{"formula": "monoclinic MgMnGe2O6", "sg": "P21/c, #14", "xc": "r2SCAN+U", "hole effective mass along [010] [mₑ]": 2.5, "m* of holes at 17° from the normal to (100) [mₑ]": 5.2}
{"formula": "Ag3NbO4", "sg": "Pmn21", "xc": "r2SCAN shifted to the HSE06 gap", "a-axis refractive index at 589 nm": 2.20, "n (E ∥ b, λ = 589 nm)": 2.17, "refractive index along the c axis at 589 nm": 2.19}
{"formula": "monoclinic Ra4SiI4", "sg": "C2/m, #12", "xc": "r2SCAN+rVV10", "Si 3p orbital occupancy per atom": 4.4, "band center ε_3p − E_VBM of occupied Si states [eV]": -0.42, "I 5p orbital occupancy per atom": 5.7, "band center ε_5p − E_VBM of occupied I states [eV]": -4.22}
{"formula": "cubic Rb2KAsBr6", "sg": "Fm-3m, #225", "xc": "r2SCAN+rVV10 shifted to the HSE06 gap", "RI (long-wavelength limit)": 1.92, "high-frequency dielectric constant ε_∞": 3.70, "refractive index at a wavelength of 589 nm": 2.01, "constringence": 13, "direct absorption onset at α = 1 μm⁻¹ [eV]": 3.69, "calculated absorption onset energy minus bandgap [eV]": 0.00}
{"formula": "Lu5Ge3C", "sg": "P63/mcm", "xc": "r2SCAN", "principal component of the electric field gradient at the germanium site [×10²¹ V/m²]": 9.45, "EFG asymmetry parameter η at the Ge site": 0.21, "Ge quadrupolar coupling constant C_Q (absolute value) [MHz]": 44.8, "highest Ge NQR frequency [MHz]": 7.44, "principal component of the electric field gradient at the carbon site [×10²¹ V/m²]": -1.02, "EFG asymmetry parameter η at the C site": 0.00}
{"formula": "monoclinic Na3PaGe2Te6", "sg": "C2/m, #12", "xc": "r2SCAN+rVV10", "Pa 6d orbital occupancy per atom": 2.9, "Pa 5f orbital occupancy per atom": 1.7, "band center ε_5f − E_VBM of occupied Pa states [eV]": -0.98, "Ge 4s orbital occupancy per atom": 1.9, "band center ε_4s − E_VBM of occupied Ge states [eV]": -6.63, "Ge 4p orbital occupancy per atom": 2.0}
{"formula": "rhombohedral Cs2Tl3AgF12", "sg": "R-3m, #166", "xc": "r2SCAN with spin–orbit coupling", "hole-band spin splitting [meV]": 0.00, "VB spin-splitting coefficient α [eV Å]": 0.00, "spin splitting of the conduction band [meV]": 0.00, "spin-splitting coefficient α_CB [eV Å]": 0.00}
{"formula": "orthorhombic BaSr2Pd2", "sg": "Cmc21, #36", "xc": "r2SCAN+rVV10", "unscreened intraband plasma energy [eV]": 1.98, "minimum Drude plasma frequency over polarization directions [eV]": 1.35, "ħω of the lowest plasmon [eV]": 6.94, "plasmonic FOM (−Re ε/Im ε) at 633 nm": 0.22, "opaque-surface solar absorptance α_sol [%]": 48, "daylight transmission at 10 nm thickness [%]": 42}
{"formula": "cubic CaTiF6", "sg": "Fm-3m, #225", "xc": "r2SCAN", "band gap pressure coefficient [meV/GPa]": 37.7, "calculated volume deformation potential of the band gap a_V [eV]": -2.41, "calculated hydrostatic deformation potential of the lowest direct gap (dE/d ln V) [eV]": -2.41, "bulk modulus [GPa]": 63.8, "experiment": "bulk modulus = 29 GPa (powder, 295 K, high-pressure X-ray diffraction)"}
{"formula": "monoclinic ZrTiCo2Sb2", "sg": "Pm, #6", "xc": "r2SCAN", "r2SCAN band gap without spin-orbit coupling [eV]": 1.17}
{"formula": "rhombohedral CaNi2RuO6", "sg": "R3, #146", "xc": "r2SCAN+U", "elastic constant C15 [GPa]": 11.2}
{"formula": "La3Pt3Ga8", "sg": "C2/m", "xc": "r2SCAN", "real part of the relative permittivity at 633 nm": -2.2, "ε″(633 nm)": 25}
{"formula": "orthorhombic ZrCuGe", "sg": "Pnma, #62", "xc": "r2SCAN", "mean net atomic charge of Zr from Bader analysis [e]": 1.46, "mean net atomic charge of Cu from Bader analysis [e]": -0.41, "mean net atomic charge of Ge from Bader analysis [e]": -1.05}
{"formula": "triclinic AgC3N2H6S", "sg": "P-1, #2", "xc": "r2SCAN+rVV10", "mean Ag Bader volume [Å^3]": 21.3, "mean C Bader volume [Å^3]": 8.6, "mean N Bader volume [Å^3]": 15.8, "mean H Bader volume [Å^3]": 5.3, "mean S Bader volume [Å^3]": 26.5}
{"formula": "monoclinic CrTa2O5N", "sg": "P21, #4", "xc": "r2SCAN+U", "total magnetic moment per atom [Bohr magnetons per atom]": 0.0}
{"formula": "YbSbO4", "sg": "P-1", "xc": "r2SCAN", "calculated bandgap [eV]": 0.8}